Computed values

ZrTe₃(001) surface [P2₁/m] / r²SCAN+rVV10 / electron work function 5.01 eV
MgFe₂F₆ [Pnnm], temperature: 300 / r²SCAN+U / Γ_4ph/Γ_total of heat-carrying phonons at 300 K (r2SCAN+U, BTE) 12.5 % / phonon mean free path at 50% cumulative lattice thermal conductivity at 300 K (BTE, r2SCAN+U) 7.6 nm
ZrNb2C3 [P-3m1] / anisotropic Eliashberg theory in r²SCAN / superconducting transition temperature from anisotropic Eliashberg theory with the r2SCAN functional 8.4 K
Sm₂SbSi₆N₁₁ [P4bm] / r²SCAN / ΔEf -1.20 eV per atom
Sc3BSb [Pm-3m] / r²SCAN / ΔEf -0.75 eV per atom
NaCoPtO₄ [P4₁22] / HSE06 / calculated direct band gap 3.69 eV
TeO₃(21-31) surface [R-3c] / r²SCAN / VBM depth below vacuum 6.34 eV
Ca2LaBiTe2 [P-3m1], (01-14) surface / r²SCAN+rVV10 / VBM depth below vacuum 3.77 eV
Th₅Sb₃ [P4/mmm] / r²SCAN / calculated band-gap energy 0.00 eV
Sr₂C₃(211) surface [I-43d] / r²SCAN / surface energy γ 0.62 J/m²
Hf₄V₂O₁₃ [Ima2] / r²SCAN+U / mean atomic volume 11.8 Å³/atom
PbZrO₃ [R-3] / r²SCANh / optical permittivity ε_opt 4.21 / lowest Γ-point optical vibrational wavenumber 87 1/cm / maximum zone-center phonon frequency with LO-TO splitting 667 1/cm [measured: PbZrO3 (Pbam): electronic permittivity 4.8]
Mn₆Co₅Ge(010) surface [Cmmm] / r²SCAN / surface energy γ 2.00 J/m²
SbSiTe₃ [R-3] / DD-r²SCANH with spin-orbit coupling / calculated band-gap energy 0.73 eV [measured: band gap 0.6 eV (powder, optical absorption edge)]
Mn3Co3Sb4Te2 [P-3m1] / r²SCAN / G 38 GPa / E-modulus 98 GPa
Gd₆CoTe₂ [P-62m] / r²SCAN / G 25 GPa / E-modulus 64 GPa